{"formula": "BaBi3Fe3TiO12", "sg": "R3", "xc": "HSE06, on the structure from r2SCAN+U, of the electrons alone, at long wavelengths", "linear birefringence": 0.132, "refractive index n": 2.410}
{"formula": "MgZn3O4", "sg": "Pmn21", "xc": "r2SCAN meta-GGA", "calculated smallest valence-to-conduction band separation at the same k-point [eV]": 1.95, "measured": "Mg0.25Zn0.75O (alloy, wurtzite, P63mc): band gap = 3.8 eV (film, 300 K, optical absorption)"}
{"formula": "Zr3ZnN", "sg": "No. 63", "xc": "r2SCAN with the coupling to phonons", "linear specific heat coefficient γel (r2SCAN, incl. any SOC correction) [mJ/(mol K²)]": 12.40}
{"formula": "Fe8Co", "sg": "I4/mmm", "case": "(101) surface", "xc": "r2SCAN meta-GGA", "surface energy [J/m²]": 2.62}
{"formula": "NiZnAl4", "sg": "No. 124", "case": "spin-orbit: if heavy", "xc": "r2SCAN meta-GGA", "electron-phonon-coupling-weighted log-average phonon energy [meV]": 13.3, "London magnetic penetration depth of the defect-free crystal (r2SCAN plus any SOC correction) [nm]": 32, "ξ_clean (r²SCAN, incl. spin-orbit coupling correction, if any) [nm]": 1350, "λ⟨ω²⟩ (r2SCAN, with any SOC correction) [meV²]": 254}
{"formula": "CuAlSeS", "sg": "I212121", "xc": "derived from AMSET without the carriers' screening of phonons (r2SCAN's bands fitted to HSE06's, with spin-orbit coupling), and from the phonons' Boltzmann equation (r2SCAN)", "p-type zT_max at 600 K with κ_lat extrapolated from 300 K": 0.356}
{"formula": "TlTi3Te6", "sg": "No. 164", "xc": "r2SCAN meta-GGA", "current spin polarization P (majority minus minority) [%]": 0.00, "lowest plasma frequency ωp along any direction [eV]": 0.52, "largest principal value of the plasma frequency tensor [eV]": 2.99, "resistivity scaling figure of merit ρ0 × λ [10⁻¹⁶ Ω m²]": 31.6, "resistivity–mean free path product along the most favorable axis [10⁻¹⁶ Ω m²]": 21.5, "resistivity × electron MFP, worst axis [10⁻¹⁶ Ω m²]": 555.2}
{"formula": "V4SiN3", "sg": "No. 63", "xc": "r2SCAN meta-GGA", "rms Fermi velocity [10⁵ m/s]": 1.70, "plasma energy along the a direction [eV]": 2.31, "plasma frequency ωp along b [eV]": 1.68, "c-axis plasma frequency [eV]": 2.08}
{"formula": "MnAs2O6", "sg": "P-31m", "xc": "Boltzmann equation in the hybrid HSE06", "remark": "without scattering by spins", "κL,max/κL,min (HSE06, 300 K)": 2.94, "phonon thermal conductivity κph at 300 K in the direction of poorest heat conduction, calculated with HSE06 [W/mK]": 6.15, "orientationally averaged κph at T = 300 K from the BTE with HSE06 force constants [W/mK]": 14.10}
{"formula": "C14 Laves phase TiFe2", "sg": "No. 194", "xc": "r2SCAN meta-GGA", "maximum local magnetic moment [μB]": 2.56, "saturation magnetization [T]": 1.00, "modulus of the electron spin polarization P(EF) [%]": 11, "measured": "ordered moment = 1.4 μB (for Fe, the largest, on the 6h site, at 4 K)"}
{"formula": "ordered Mg0.5Hg0.5Te", "sg": "No. 122", "xc": "QSGW with the vertex", "vertex-corrected QSGW band gap [eV]": 1.94, "minimum vertical gap Eg,dir at the vertex-corrected QSGW level [eV]": 1.94}
{"formula": "zinc-blende ZnS", "sg": "F-43m", "xc": "r2SCAN+rVV10", "calculated smallest valence-to-conduction band separation at the same k-point [eV]": 2.69, "measured": "band gap = 3.6 eV (sphalerite, at Γ)"}
{"formula": "(100) SrRh2Ga2 surface", "sg": "No. 70", "xc": "r2SCAN meta-GGA", "vacuum work function [eV]": 3.74}
{"formula": "ScInTe2", "sg": "R-3m", "case": "(0001) surface", "xc": "r2SCAN meta-GGA", "ionisation energy [eV]": 3.66}
{"formula": "Ba3MoN3", "sg": "P63/m", "xc": "Boltzmann equation in the hybrid HSE06", "remark": "without scattering by electrons; metallic, and in good metals electrons carry most of the heat; the lattice part leaves out scattering by electrons, so may be too high", "lattice thermal conductivity anisotropy ratio κ_max/κ_min at 300 K (BTE, HSE06)": 2.25, "phonon thermal conductivity κph in the direction where it is lowest, from the Boltzmann equation with HSE06 at 300 K [W/mK]": 1.46, "orientation-averaged phonon thermal conductivity at 300 K calculated with the HSE06 hybrid functional [W/mK]": 2.07}
{"formula": "AgIn3P2Te2", "sg": "No. 115", "case": "temperature: 300", "xc": "Boltzmann equation in PBEsol", "average fractional linewidth Γ/ω at T = 300 K from the phonon BTE with PBEsol force constants [%]": 3.36, "κC/(κP + κC) at T = 300 K (PBEsol phonon BTE) [%]": 2.58}
{"formula": "HgCd2S3", "sg": "No. 44", "xc": "PBEsol, with the gap widened to HSE06's", "optical dielectric constant ε∞ with the gap opened to match HSE06": 6.2, "static dielectric constant with the band gap corrected to the HSE06 value": 12.2}
{"formula": "columbite cadmium metatantalate", "xc": "HSE06 hybrid DFT", "ΔEf [eV per atom]": -2.56}
{"formula": "TiMoC2", "sg": "No. 194", "xc": "r2SCAN meta-GGA", "density [g/cm^3]": 6.91, "decomposition energy ΔEd (compound minus competing phases) [meV/atom]": -5, "E_coh [eV per atom]": 7.01, "density of states at the Fermi level [per eV per atom]": 0.08}
{"formula": "Ba3TaSb3O", "sg": "No. 62", "xc": "r2SCAN+rVV10", "ΔEf [eV per atom]": -1.47}
{"formula": "NaNbN2", "sg": "No. 166", "xc": "r2SCAN meta-GGA", "ΔEf [eV per atom]": -0.99}
{"formula": "Zr3InN", "sg": "Cmcm", "xc": "r2SCAN meta-GGA", "ΔEf [eV per atom]": -1.06}
{"formula": "(111) PrPd2Sn4 surface", "sg": "No. 63", "xc": "r2SCAN+rVV10", "vacuum work function [eV]": 3.61}
{"formula": "CaAgSn", "sg": "No. 187", "xc": "DFT (PBEsol)", "lowest plasma frequency ωp along any direction [eV]": 2.46, "largest principal value of the plasma frequency tensor [eV]": 3.37, "plasma energy along the a direction [eV]": 3.37, "plasma frequency ωp along b [eV]": 3.37, "c-axis plasma frequency [eV]": 2.46, "rms Fermi velocity [10⁵ m/s]": 6.03}
{"formula": "Sc3Co2Ge3", "sg": "No. 63", "xc": "r2SCAN+rVV10", "total magnetic moment per atom [μ_B/atom]": 0.00}
{"formula": "(110) YbPd surface", "sg": "No. 221", "xc": "r2SCAN meta-GGA", "vacuum work function [eV]": 3.14}
{"formula": "Y2BeO4", "sg": "No. 62", "xc": "HSE06 hybrid DFT", "κL along the highest-κL direction (BTE, HSE06, 300 K) [W/mK]": 4.87}
{"formula": "(0001) Rh2Pt7 surface", "sg": "No. 162", "xc": "r2SCAN+rVV10", "surface energy [J/m²]": 1.93}
{"formula": "Sc3Se2S2", "sg": "No. 12", "xc": "r2SCAN+rVV10", "shear modulus [GPa]": 46, "Young's modulus [GPa]": 112}
{"formula": "Hg2BeTe3", "sg": "No. 36", "xc": "AMSET without the carriers' screening of phonons (r2SCAN's bands fitted to HSE06's, with spin-orbit coupling)", "electron mobility at 600 K (AMSET) [cm²/Vs]": 275, "Seebeck coefficient calculated with AMSET at 600 K and an electron concentration of 10¹⁹ cm⁻³ [μV K⁻¹]": -122, "electron mobility μe at 600 K along the second-highest-mobility axis (AMSET) [cm²/Vs]": 270, "electron POP scattering rate at 600 K (undoped crystal) [per ps]": 55.3, "fraction of electron scattering due to polar phonons in the pure crystal at 600 K [%]": 96, "ratio of the maximum n-type power factor along the best axis to the worst-axis power factor at the same carrier concentration (AMSET, 600 K)": 5.0}
{"formula": "Cu3Cr4Te8", "sg": "No. 44", "xc": "r2SCAN meta-GGA", "total magnetic moment per atom [μ_B/atom]": 0.76}
{"formula": "La7Ni3", "sg": "No. 186", "xc": "DFT (PBEsol)", "shear modulus [GPa]": 12, "Young's modulus [GPa]": 33}